Computed values

formula  space group  case  theory  remark  result  observed
boron antimonide  -  two-dimensional crystal, both in-plane lattice constants changed by -1%  DFT (LDA)  -  energy relative to the unstrained cell 5.462 meV/atom; mean in-plane stress, positive in tension -1.478 N/m  -
rhombohedral ordered AlP0.5As0.5  R3m, #160  -  PET-MAD-S 1.6 (machine-learned potential)  -  volume 21.7 Å³/atom  -
orthorhombic boron orthophosphate  I222, #23  uniaxial strain ε = -1.5% along [100]  HSE06@PBE  -  theoretical band gap 8.14 eV  -
monoclinic AuInI4  C2/m, #12  at a pressure of 1 GPa  PBE+D3(BJ)  -  volume 33.2 Å³/atom  -
trigonal Mo4SSe4Te3  P3m1, #156  (0001)-plane biaxial strain: +2%  r²SCAN+rVV10  without LO-TO splitting  top optical phonon 397 cm-1  -
hexagonal ordered NiSe0.5S0.5  P-6m2, #187  uniaxial strain ε = +3% along [1-100]  r²SCAN+rVV10  -  density of states within about 0.2 eV of the Fermi level 0.616 states/eV per atom; mean Fermi velocity 3.633 10⁵ m/s  -
orthorhombic LuNiGe3  Cmmm, #65  -  DFT (PBE)  -  lattice constant a 4.074 Å; lattice constant b 21.61 Å; lattice constant c 4.044 Å  -
rhombohedral InGa3AlSb5  R3m, #160  (0001)-plane biaxial strain: +1%  DFT (PBE)  -  energy relative to the unstrained cell 1.725 meV/atom; mean in-plane stress, positive in tension 0.927 GPa  -
AuCuSn2  P3m1  -  DFT (PBEsol)  -  volume 20.5 Å³/atom  -
tetragonal zinc germanium diarsenide  P-4m2, #115  -  DFT (LDA)  -  energy of formation -0.11 eV/atom  ZnGeAs2 (I-42d): formation enthalpy = -73.2 kJ/mol
Nowotny–Juza lithium zinc nitride  -  -  GW (G₀W₀@LDA)  -  theoretical smallest direct gap 1.686 eV  band gap = 1.98 eV (photoacoustic spectroscopy)
lonsdaleite germanium  -  uniaxial strain ε = +1% along [11-20]  Tersoff (force field)  without LO-TO splitting  top optical phonon 329 cm-1  unstrained Ge (4-layer polytype, P63/mmc): highest zone-centre phonon = 299 cm⁻¹ (powder, Raman)